Crystal  Space group  Case  Functional  Remark  Result  experiment
HfZr₂NbN₄  Cmmm  +1.5% biaxial strain in the (001) plane  GGA-PBEsol  -  longest distance from Nb to its first shell of neighbours 2.319 Å; strain normal to the (001) plane -1.014 %  -
Cr₂WMoN₄  Cm  -  PET-OMat-S (machine-learned potential)  -  shear modulus (Hill average) 190.3 GPa; Young's modulus (Hill average) 474.4 GPa; Poisson's ratio (Hill average) 0.246; longitudinal speed of sound in a polycrystal 7.557 km/s; transverse speed of sound in a polycrystal 4.386 km/s; elastic Debye temperature 690.9 K  -
rutile GeO2  P42/mnm  -1% uniaxial strain along [001]  HSE06@PBE  -  theoretical smallest direct gap 3.578 eV  unstrained GeO2 (rutile, P42/mnm): optical gap 5.35 eV (direct-allowed transition)
KLiTe  P4/nmm  -1.5% biaxial strain in the (001) plane  GGA-PBEsol  -  static permittivity 8.2  -
ZrTiN₂O  Cc  -2% biaxial strain in the (001) plane  LDA  -  mean electron mass 1.13 electron masses  -
Ba₂ZrSnO₆  P4/mmm  -1% uniaxial strain along [001]  GGA-PBEsol  -  mean electron mass 0.32 electron masses  -
antiperovskite Fe₃PdN  -  -2.4% biaxial strain in the (001) plane  MACE-MPA-0 (machine-learned potential)  -  energy relative to the unstrained cell 10.98 meV/atom; mean in-plane stress, positive in tension -6.761 GPa  -
cubic Li₂S  -  -2% biaxial strain in the (001) plane  CHGNet 0.3.0+D3(BJ) (machine-learned potential)  -  volume 13.9 Å³ per atom  unstrained Li2S (Fm-3m): volume 15.62 Å³/atom (diffraction)
Sc₃YN  Pm-3m  -  LDA  -  lowest optical phonon at the zone centre (negative if imaginary) 168.1 cm⁻¹  -
SnGe₅N₈  Pm  -  r²SCAN  -  shortest distance from Sn to its first shell of neighbours 1.962 Å; longest distance from Sn to its first shell of neighbours 2.024 Å  -
cubic CsSnBr₃  -  +1% biaxial strain in the (110) plane  LDA  -  volume 37.7 Å³ per atom  -
TiV3O8  Immm  -  PET-OMat-S (machine-learned potential)  -  volume 10.4 Å³ per atom  -
YInGaN3  C2/m  -  PET-OMat-S (machine-learned potential)  -  energy of formation -0.44 eV per atom  -
SbVSe₄  P-6m2  +1% biaxial strain in the (0001) plane  PBE+D3(BJ)  -  volume 22.6 Å³ per atom  -
NiO  P4/nmm  -  r²SCAN  -  density of states within about 0.4 eV of the Fermi level 0.651 states/eV per atom  -
Al₃PAs₂  P3m1  -  GGA-PBE  -  transverse speed of sound in a polycrystal 3.626 km/s; elastic Debye temperature 424.1 K  -
rhombohedral LaFeO₃  -  -4.5% biaxial strain in the (0001) plane, other dimensions held  GGA-PBE  -  net moment 0.00 μB per atom  unstrained LaFeO3 (orthorhombic perovskite, Pnma): saturation moment per atom 0.0088 μB (single crystal, in a saturating field, weak ferromagnetic moment of canted antiferromagnet)
In₃AlSb₄  P3m1  -  MS2  doubtful: it includes the strain energy of another functional's geometry  energy of formation -0.11 eV per atom  -
TaNb₂VC₂  Cm  +2.4% uniaxial strain along [100]  SCAN  -  density of states within about 0.2 eV of the Fermi level 0.319 states/eV per atom  -
Al₂NP  P3m1  -  RPBE  doubtful: it includes the strain energy of another functional's geometry  energy of formation -0.57 eV per atom  -
HfTaB₂  P4/mmm  -  MACE-MPA-0 (machine-learned potential)  -  lowest optical phonon at the zone centre (negative if imaginary) 111.5 cm⁻¹  -
CrWSb₂  P-3m1  -  PW91  -  density of states at the Fermi level 0.650 states/eV per atom; mean Fermi velocity 2.558 10⁵ m/s; spin polarisation near the Fermi level 64.39 %; largest spin moment on one atom 3.511 μB  -
K₃Sb₂Cl₉  P321  +3% biaxial strain in the (0001) plane  mBJ  -  mean electron mass 1.08 electron masses  -
FeCl3  Pm-3m  at 4 GPa  SCAN  -  net moment 0.00 μB per atom  -
TaVCN  P31m  +1.5% uniaxial strain along [11-20], other dimensions held  r²SCAN  -  mean distance to the nearest neighbour 2.147 Å; shortest distance from V to its first shell of neighbours 2.115 Å; longest distance from V to its first shell of neighbours 2.163 Å  -
InAl₃P₂As₂  Pmm2  at 0.5 GPa  GGA-PBE  -  volume 23.3 Å³ per atom  -
L12 PdCu₃  -  +1% biaxial strain in the (111) plane  GGA-PBEsol  -  theoretical band gap 0.00 eV  unstrained PdCu3 (Fm-3m): band gap 0 eV (a metal, no gap)
YHfFe2Co2  Imm2  -  LDA  -  density of states within about 0.2 eV of the Fermi level 1.089 states/eV per atom; spin polarisation near the Fermi level -27.84 %; largest spin moment on one atom 1.778 μB  -
LiCo₂Sn  Fm-3m  -  MACE-MPA-0 (machine-learned potential)  without LO-TO splitting  top optical phonon 353 cm⁻¹  -
In₃AlGa₂Se₆  -  2D slab, +1.2% biaxial strain in its plane  rVV10  doubtful  electron affinity 4.92 eV  -
zinc-blende ZnS  -  -  r²SCAN  -  volume 19.4 Å³ per atom  volume 19.84 Å³/atom (diffraction)
TiReS₄  P-6m2  -  r²SCAN+rVV10  -  density of states within about 0.2 eV of the Fermi level 0.671 states/eV per atom  -